DFT results

When NaBiS2 (R3m) is calculated with HSE06, the computed direct gap Eg,dir is 2.279 eV and the hole effective mass mh* harmonically averaged over directions is 0.862 m₀. Experiment gives NaBiS2 (alloy, Fm-3m) a band gap of 1.4 eV (nanostructure, optical absorption).
When Y6WO12 (R-3) is calculated with PBEsol, the computed direct gap Eg,dir is 3.102 eV.
We ran B3LYP on MgSe (R-3m) and found that its computed direct gap Eg,dir is 3.891 eV. When MgSe (zincblende, F-43m) is measured, the band gap is 4.0 eV.
When AlBN2 (P3m1) is calculated with GW (G0W0 from r2SCAN), the computed direct gap Eg,dir is 6.917 eV.
We ran HSE06 on In7P3As3Sb (Imm2) (+1.12% shear strain between [100] and [001]) and found that its computed direct gap Eg,dir is 0.512 eV.
When Na2YLaTe4 (P2/m) is calculated with N12-SX, the computed direct gap Eg,dir is 1.888 eV and the hole effective mass mh* harmonically averaged over directions is 0.381 m₀.
We ran PBEsol on Hf2Ni2AlAs (I-42d) and found that its computed direct gap Eg,dir is 0.461 eV.
We ran HSE06+D3 on HfZrTiSe6 (P312) (+1% biaxial strain in the (0001) plane) and found that its computed direct gap Eg,dir is 1.435 eV, its strain energy is 1.917 meV/atom and its avg. in-plane stress (+ = tension) is 1.351 GPa.
We ran HISS+SOC on CuAuBi2Te6 (Cm) (remark: doubtful: the gap is so narrow that the bands may be crossed or inverted) and found that its computed direct gap Eg,dir is 0.230 eV.
We ran WC on CsBiS2 (R3m) and found that its computed direct gap Eg,dir is 1.431 eV. As measured, CsBiS2 (β, CsSbS2 type, P21/c) has a band gap of 1.43 eV.
We ran r2SCAN+D3(BJ) on γ-SeO2 (Pmc21) (-1% biaxial strain in the (001) plane) and found that its computed direct gap Eg,dir is 4.330 eV.
We ran GW (G0W0 from PBEsol) on Li2SnF6 (P321) (+2% biaxial strain in the (10-10) plane, other dimensions held) and found that its computed direct gap Eg,dir is 9.615 eV.
We ran HSE06 on Mg3Zn3S4Se2 (P3m1) (-2% uniaxial strain along [1-100]) and found that its computed direct gap Eg,dir is 2.997 eV, its hole effective mass mh* harmonically averaged over directions is 0.493 m₀, its strain energy is 1.958 meV/atom and its σ (uniaxial, tension positive) is -1.345 GPa.
We ran HSE06 on Ca3Al3Sn2NbO14 (P321) and found that its computed direct gap Eg,dir is 4.792 eV.
We ran GW (G0W0 from r2SCAN) on HfZrMo4O16 (C2) (+0.5% biaxial strain in the (001) plane) and found that its computed direct gap Eg,dir is 4.684 eV and its median optical excitation energy is 8.611 eV.
When 1T-PtS2 (+6.75% shear strain between [11-20] and [0001]) is calculated with LDA, the computed direct gap Eg,dir is 0.617 eV.
When InGa4Al2P7 (R3m) is calculated with HSE06, the computed direct gap Eg,dir is 2.214 eV.
When CaSe (R-3m) is calculated with rev-vdW-DF2, the computed direct gap Eg,dir is 2.234 eV. As measured, CaSe (NaCl type, Fm-3m) has a smallest direct gap of 4.9 eV (single crystal, 2 K, direct gap at X point).
When Sr2Al3GaSe8 (Pm) is calculated with HSE06, the computed direct gap Eg,dir is 3.765 eV.
When GeAt2 (P63mc) is calculated with HSE06, the computed direct gap Eg,dir is 1.825 eV.
We ran PBEsol on ZrTi3O8 (Pm) (-1.2% uniaxial strain along [010]) and found that its computed direct gap Eg,dir is 2.728 eV.
We ran B3LYP on Cd4ZnHgTe6 (P1) and found that its computed direct gap Eg,dir is 1.544 eV.
When a sheet of Ga2Si2P3Br3 is calculated with HSE06, the computed direct gap Eg,dir is 3.090 eV.
We ran DD-r2SCANH on C8H6Se2 (P21/c) (on the lattice of C8H6S2) and found that its computed direct gap Eg,dir is 4.263 eV.